Compound & Symmetry & Case & Method & Remark & Result & observed \\
\hline
MoSe$_4$Ta & - & atomically thin sheet, -1.5% uniaxial strain in its plane, at right angles to a shortest lattice vector & PBE & - & unit cell dimension a 3.417 Å; b lattice parameter 5.819 Å; mean nearest-neighbour distance 2.564 Å; thickness between the outermost atoms 3.359 Å; shortest center-to-vertex distance in the Se coordination polyhedron 2.556 Å; first-shell Se bond distance (max.) 2.587 Å & - \\
Na$_2$O$_2$Pt & Immm & -2.4% biaxial strain in the (001) plane & PBE & - & unit cell dimension a 3.098 Å; b lattice parameter 4.531 Å; c lattice constant 9.765 Å; D$_{calc}$ 6.615 g/cm³; mean nearest-neighbour distance 2.153 Å; shortest center-to-vertex distance in the O coordination polyhedron 2.059 Å & Na2O2Pt (Immm): a = 3.119, b = 4.585, c = 9.588 Å (diffraction, on the paper's own axes) \\
STeZn$_2$ & P6$_3$mc & - & PBEsol & - & unit cell dimension a 4.043 Å; c lattice constant 13.26 Å; D$_{calc}$ 5.137 g/cm³; mean nearest-neighbour distance 2.403 Å & - \\
AgAuB2C2 & P-3m1 & -1% biaxial strain in the (0001) plane & rev-vdW-DF2 & - & unit cell dimension a 2.729 Å; c lattice constant 10.23 Å; D$_{calc}$ 8.823 g/cm³; mean nearest-neighbour distance 1.954 Å; shortest center-to-vertex distance in the Au coordination polyhedron 2.729 Å; first-shell Au bond distance (max.) 2.729 Å & - \\
CN$_3$Ti$_4$ & P4/mmm & - & PBE & - & unit cell dimension a 3.018 Å; c lattice constant 8.546 Å; D$_{calc}$ 5.238 g/cm³; mean nearest-neighbour distance 2.121 Å; shortest center-to-vertex distance in the N coordination polyhedron 2.119 Å; first-shell N bond distance (max.) 2.158 Å & - \\
GeSn & P3m1 & - & r2SCAN & - & unit cell dimension a 4.325 Å; c lattice constant 14.27 Å; D$_{calc}$ 5.498 g/cm³; mean nearest-neighbour distance 2.634 Å; minimum Sn–neighbor distance d$_{min}$ 2.629 Å & - \\
AsGa$_2$In$_2$P$_3$ & R3m & - & r2SCAN & - & unit cell dimension a 4.046 Å; c lattice constant 39.92 Å; D$_{calc}$ 4.725 g/cm³; mean nearest-neighbour distance 2.439 Å & - \\
B$_3$Cr$_3$Pr & P6$_3$/mmc & - & PBE & - & unit cell dimension a 3.527 Å; c lattice constant 17.41 Å & - \\
CuAu-I-type MnPt & - & -1% biaxial strain in the (110) plane & PBEsol & not the ground state & unit cell dimension a 2.867 Å; c lattice constant 3.486 Å; D$_{calc}$ 14.50 g/cm³; mean nearest-neighbour distance 2.657 Å; shortest center-to-vertex distance in the Mn coordination polyhedron 2.657 Å; first-shell Mn bond distance (max.) 2.867 Å & unstrained MnPt (β', CuAu I type (L1_0), P4/mmm): a = 2.83 Å (primitive tetragonal cell) \\
AlAs$_4$In$_3$ & Cm & +1% uniaxial strain along [100] & PBE & - & unit cell dimension a 14.35 Å; b lattice parameter 4.280 Å; c lattice constant 7.403 Å; D$_{calc}$ 4.982 g/cm³; mean nearest-neighbour distance 2.581 Å; shortest center-to-vertex distance in the In coordination polyhedron 2.644 Å & - \\
Sb$_4$Si$_3$ & P6$_3$/m & - & PBEsol & - & unit cell dimension a 10.82 Å; c lattice constant 4.336 Å; D$_{calc}$ 4.311 g/cm³; mean nearest-neighbour distance 2.624 Å; shortest center-to-vertex distance in the Si coordination polyhedron 2.606 Å; first-shell Si bond distance (max.) 2.654 Å & - \\
Bi$_4$CoFeTb$_{12}$ & Pm & - & PBE & - & unit cell dimension a 8.422 Å; b lattice parameter 4.131 Å; c lattice constant 14.60 Å; conventional unit cell angle β 90.20 degrees & - \\
Br$_3$Cl$_3$Cs$_2$Cu$_2$ & Cm & - & PBEsol & - & unit cell dimension a 12.56 Å; b lattice parameter 7.175 Å; c lattice constant 6.190 Å; D$_{calc}$ 4.400 g/cm³; mean nearest-neighbour distance 2.606 Å; conventional unit cell angle β 91.84 degrees & - \\
VHfTaC3 & P3m1 & +0.5% biaxial strain in the (0001) plane & PBE & - & unit cell dimension a 3.167 Å; c lattice constant 30.36 Å; D$_{calc}$ 11.24 g/cm³; mean nearest-neighbour distance 2.199 Å; shortest center-to-vertex distance in the C coordination polyhedron 2.153 Å; first-shell C bond distance (max.) 2.314 Å & - \\
Al$_3$NiY & Pnma & - & PBE & - & unit cell dimension a 8.162 Å; b lattice parameter 4.039 Å; c lattice constant 10.65 Å & a = 8.153 Å (polycrystal, X-ray powder diffraction, on the paper's own axes) \\
NaNbSeS & P-6m2 & -1.5% uniaxial strain along [0001] & LDA & - & unit cell dimension a 3.419 Å; c lattice constant 14.14 Å; D$_{calc}$ 5.264 g/cm³; mean nearest-neighbour distance 2.578 Å; shortest center-to-vertex distance in the Na coordination polyhedron 2.740 Å; first-shell Na bond distance (max.) 2.828 Å & - \\
C$_6$Ta$_5$Zr & P$\bar{3}$m1 & -2% biaxial strain in the (0001) plane & PBE & - & unit cell dimension a 3.128 Å; c lattice constant 15.86 Å; D$_{calc}$ 13.20 g/cm³; mean nearest-neighbour distance 2.227 Å; shortest center-to-vertex distance in the Ta coordination polyhedron 2.208 Å; first-shell Ta bond distance (max.) 2.234 Å & - \\
LaNi2In4 & Pnma & - & PBE & - & unit cell dimension a 18.36 Å; b lattice parameter 4.537 Å; c lattice constant 7.077 Å & - \\
Cl$_6$NiRu & - & atomically thin sheet & PBEsol & - & unit cell dimension a 5.880 Å; mean nearest-neighbour distance 2.277 Å; thickness between the outermost atoms 2.530 Å; shortest center-to-vertex distance in the Cl coordination polyhedron 2.271 Å; first-shell Cl bond distance (max.) 2.315 Å & - \\
In$_2$Ni$_2$Sc & P4/nmm & - & PBE & - & unit cell dimension a 4.470 Å; c lattice constant 9.508 Å & - \\
ReSSe & P63mc & - & PBE+D3(BJ) & - & unit cell dimension a 3.131 Å; c lattice constant 12.63 Å; D$_{calc}$ 9.207 g/cm³; mean nearest-neighbour distance 2.437 Å; shortest center-to-vertex distance in the Se coordination polyhedron 2.581 Å; first-shell Se bond distance (max.) 2.581 Å & - \\
Hg2Zn2S3Se & P3m1 & - & PBEsol & - & unit cell dimension a 3.989 Å; c lattice constant 13.37 Å; D$_{calc}$ 6.373 g/cm³; mean nearest-neighbour distance 2.422 Å & - \\
Nb$_2$O$_6$PbSr & P4/mmm & - & r2SCAN & - & unit cell dimension a 4.043 Å; c lattice constant 8.118 Å; D$_{calc}$ 7.216 g/cm³; mean nearest-neighbour distance 2.185 Å; shortest center-to-vertex distance in the Pb coordination polyhedron 2.859 Å; first-shell Pb bond distance (max.) 2.899 Å & - \\
Co2Ni2PbGe & P3m1 & at 5 GPa & PBEsol & - & unit cell dimension a 4.001 Å; c lattice constant 5.436 Å; D$_{calc}$ 11.35 g/cm³; mean nearest-neighbour distance 2.367 Å; shortest center-to-vertex distance in the Ge coordination polyhedron 2.258 Å; first-shell Ge bond distance (max.) 2.431 Å & - \\
MoN$_2$Ti & R$\bar{3}$m & at 12 GPa & PBE & - & unit cell dimension a 2.971 Å; c lattice constant 14.91 Å; D$_{calc}$ 7.509 g/cm³; mean nearest-neighbour distance 2.097 Å; shortest center-to-vertex distance in the Ti coordination polyhedron 2.075 Å; first-shell Ti bond distance (max.) 2.075 Å & - \\
monoclinic LiO$_2$Y & P2$_1$/c & -2.4% uniaxial strain along [010] & PBEsol & - & unit cell dimension a 6.213 Å; b lattice parameter 5.945 Å; c lattice constant 6.328 Å; D$_{calc}$ 4.185 g/cm³; mean nearest-neighbour distance 1.965 Å; shortest center-to-vertex distance in the Y coordination polyhedron 2.191 Å & LiO2Y (P21/c): a = 6.116, b = 6.189, c = 6.197 Å (structure determination, on the paper's own axes); unstrained LiO2Y (phase not stated): density = 4.12 g/cm³ \\
CuInF4 & Cmmm & - & PBE & - & unit cell dimension a 6.918 Å; b lattice parameter 7.541 Å; c lattice constant 3.374 Å; D$_{calc}$ 4.799 g/cm³; mean nearest-neighbour distance 2.144 Å; shortest center-to-vertex distance in the Cu coordination polyhedron 2.154 Å & - \\
RuPdNi2Ge4 & Pm & -0.75% biaxial strain in the (001) plane & PBEsol & - & unit cell dimension a 5.635 Å; b lattice parameter 3.197 Å; c lattice constant 6.261 Å; D$_{calc}$ 9.059 g/cm³; mean nearest-neighbour distance 2.396 Å; shortest center-to-vertex distance in the Ni coordination polyhedron 2.397 Å & - \\
Mg$_2$O$_3$Zn & P$\bar{3}$m1 & - & PBEsol & - & unit cell dimension a 2.997 Å; c lattice constant 7.308 Å; D$_{calc}$ 4.733 g/cm³; mean nearest-neighbour distance 2.106 Å; shortest center-to-vertex distance in the Mg coordination polyhedron 2.096 Å; first-shell Mg bond distance (max.) 2.113 Å & - \\
Cl$_2$Li$_5$PS$_4$ & Amm2 & +0.75% uniaxial strain along [010] & r2SCAN & - & unit cell dimension a 7.156 Å; b lattice parameter 10.44 Å; c lattice constant 5.928 Å; D$_{calc}$ 1.985 g/cm³; mean nearest-neighbour distance 2.219 Å; shortest center-to-vertex distance in the Li coordination polyhedron 2.303 Å & - \\
HfTi3O8 & Cm & +1% biaxial strain in the (100) plane & PBEsol & - & unit cell dimension a 12.48 Å; b lattice parameter 3.870 Å; c lattice constant 8.810 Å; D$_{calc}$ 4.962 g/cm³; mean nearest-neighbour distance 1.863 Å; shortest center-to-vertex distance in the Ti coordination polyhedron 1.743 Å & - \\
ZnS & P3m1 & - & PBE & - & unit cell dimension a 3.850 Å; c lattice constant 50.33 Å; D$_{calc}$ 4.007 g/cm³; mean nearest-neighbour distance 2.358 Å; shortest center-to-vertex distance in the S coordination polyhedron 2.357 Å; first-shell S bond distance (max.) 2.362 Å & ZnS (phase not stated): density = 4.1 g/cm³ (Ag-activated, small amount) \\